According to r2SCAN+rVV10, the (01-11) surface of Sb2Te (space group P-3m1) has an electron work function of 4.64 eV.

At the rev-vdW-DF2 level, Au₄Cs (space group Fmmm) shows a calculated band gap of 0.00 eV.

According to r2SCAN, NbYB₄(010) (space group Pbam) has a γ_surf of 2.56 J m⁻².

According to PBEsol, Sc4CON2 (space group P-3m1) has a theoretical density of 4.29 g/cm^3, an energy above the lowest-energy combination of other phases of 44 meV/atom and a Fermi-level density of states of 0.16 per eV per atom.

According to Boltzmann equation in r2SCAN, Co₂CaSrN₂ (space group P4/mmm) (temperature: 300) (remark: without scattering by spins) has a directionally averaged lattice thermal conductivity κ_L at room temperature from the r2SCAN phonon BTE of 26.78 W/(m K), a lattice thermal conductivity along the least conductive direction at room temperature (r2SCAN) of 8.09 W/(m K) and a lattice thermal conductivity anisotropy κ_max/κ_min at room temperature (r2SCAN) of 7.9.

According to r2SCAN, Au₃GdO₆(0001) (space group P3̄m1) (remark: may be polar) has a γ_surf of 1.12 J m⁻².

At the Boltzmann equation in PET-MAD, on a structure that the potential relaxed and DFT didn't level, Rh₃BiS₆ (space group P3̄1c) (temperature: 300) shows a four-phonon scattering fraction for heat-carrying phonons at room temperature (BTE, MLIP) of 6.0 %, a thermal-conductivity-weighted median phonon mean free path at room temperature from the BTE with a machine-learning interatomic potential of 16.9 nm, a lattice thermal conductivity along the a axis at room temperature from the Boltzmann transport equation with a machine learning interatomic potential of 7.21 W/(m K), a lattice thermal conductivity κ_b at room temperature from BTE calculations with an ML potential of 7.21 W/(m K) and a phonon thermal conductivity along the c axis at room temperature from the BTE with an ML potential of 1.72 W/(m K).

At the r2SCAN level, Pd₆ZrY(111) (space group Fm3̄m) shows a γ_surf of 1.71 J m⁻².

At the r2SCAN+rVV10 level, SnInBiGeTe₆ (space group R3) shows a volume per atom of 33.8 Å³/atom.

According to r2SCAN, zirconium monoxide (space group Pm3̄m) has a net spin moment of 0.00 μB/atom.

At the r2SCAN level, CuNb₃B₃ (space group Cmcm) shows a theoretical density of 7.80 g/cm^3, an energy above the lowest-energy combination of other phases of 101 meV/atom, a cohesive energy per atom of 6.59 eV atom⁻¹ and a Fermi-level density of states of 0.26 per eV per atom.

At the HSE06 level, Al₂GaScO₆ (space group Pna2₁) shows a calculated band gap of 6.02 eV.

When GaN (hexagonal) is measured, the band gap is 3.4 eV (298 K, direct, approximate). At the G0W0 with spin-orbit coupling level, 4H-gallium nitride shows a calculated band gap of 3.38 eV.

In experiments on GaZr2 (I4/mcm), the volume is 20.39 Å³/atom (diffraction). According to r2SCAN, GaZr₂ (space group I4/mcm) has a volume per atom of 20.3 Å³/atom.

According to r2SCAN, quasi-harmonic to first order, Mn₄CdS₅ (space group I4/m) has a r²SCAN orientation-averaged coefficient of linear thermal expansion at room temperature of 16.8 ppm/°C, an average linear thermal expansion coefficient from 300 to 1000 K calculated with r2SCAN of 17.5 ppm/°C, a mode-averaged Grüneisen parameter at room temperature calculated with the r²SCAN functional of 1.92 and a thermal pressure coefficient αK_T at room temperature calculated with r²SCAN of 4.15 MPa/K.

At the Boltzmann equation in PET-MAD, on a structure that the potential relaxed and DFT didn't level, Al₃CdCuP₂Se₃ (space group Imm2) (temperature: 300) shows a proportion of lattice thermal conductivity due to interband phonon tunnelling at room temperature (Boltzmann transport, machine-learned interatomic potential) of 4.31 %, a four-phonon scattering fraction for heat-carrying phonons at room temperature (BTE, MLIP) of 17.5 %, a thermal-conductivity-weighted median phonon mean free path at room temperature from the BTE with a machine-learning interatomic potential of 13.1 nm, a lattice thermal conductivity along the a axis at room temperature from the Boltzmann transport equation with a machine learning interatomic potential of 4.33 W/(m K), a lattice thermal conductivity κ_b at room temperature from BTE calculations with an ML potential of 4.39 W/(m K) and a phonon thermal conductivity along the c axis at room temperature from the BTE with an ML potential of 1.35 W/(m K).

At the r2SCAN+U level, VMnO₃-II shows a lowest zone-centre optical mode frequency of 86 cm-1.

According to r2SCAN, Mo₂NbC₂(011̄5) (space group R3̄m) has an electron work function of 4.13 eV.

According to r2SCAN, PbTi2GeO6 (space group R3) (remark: without LO-TO splitting) has a highest-frequency Γ mode without LO–TO splitting of 703 cm-1.

At the r2SCAN+DMFT at 600 K with U = 7.8 eV and no U on the anions level, Mn₂NiHgO₆ (space group R3̄) (u: 7.8, double counting: following, bands: r2scan, kelvin: 600, wavelength: 633) shows an E_g from paramagnetic DMFT optics of 1.5 eV, a DMFT reflectance at 633 nm of 28 %, a DMFT-calculated linear absorption coefficient for 633 nm light of 11.7 per μm, a photon energy at α = 5 × 10⁴ cm⁻¹ for an insulator in DMFT of 1.7 eV and a solar absorptance α_s of the 200 nm insulating film (DMFT) of 54 %.

At the r2SCAN level, AlLu₃SrSiO₉ (space group P2₁/c) shows a volume per atom of 13.2 Å³/atom.

At the r2SCAN with the gap of HSE06, with independent particles level, Pt₂SeS (space group P4̄m2) shows a film extinction coefficient at 193 nm of 1.54 and a thin-film refractive index (n) at λ = 193 nm of 2.34.

At the r2SCAN level, calcite-type aluminum orthoborate(101̄4) shows an ionization energy (IE) calculated with a semilocal XC functional of 8.34 eV and an electron affinity (semilocal DFT) of 1.49 eV.

At the r2SCAN+rVV10 level, SnGe3Te4 (space group R3m) shows a calculated band gap of 0.10 eV.